PBE0 gives beta-cadmium tellurite an a of 7.564 angstrom, a lattice parameter b of 14.532 angstrom and a c lattice constant of 11.117 angstrom. Measurements on CdTeO3 (Pnma) find a = 7.458, b = 14.522, c = 11.046 Å (293 K, diffraction, on the paper's own axes).
GGA-PBEsol gives beryllonite (sodium beryllium phosphate) an ε(0) of 6.9.
r2SCAN+D3 gives inverse spinel nickel ferrite [Imma] (remark: D3 may have made this false) a site-resolved spin magnetic moment of Ni of 1.55 Bohr magnetons and a site-resolved spin magnetic moment of Fe of 3.81 Bohr magnetons. Experiment gives NiFe2O4 (Fd-3m) an ordered moment of 2.22 μB (for Ni, octahedral site, neutron diffraction). Experiment gives NiFe2O4 (inverse spinel, Fd-3m) an ordered moment of 4.86 μB (for Fe, tetrahedral A site, neutron diffraction).
revPBE predicts that ruthenium dioxide (RuO2) [P42/mnm] (remark: the same as without the splitting, since it is a metal in revPBE) has a highest Γ phonon frequency (with NAC) of 661 cm-1.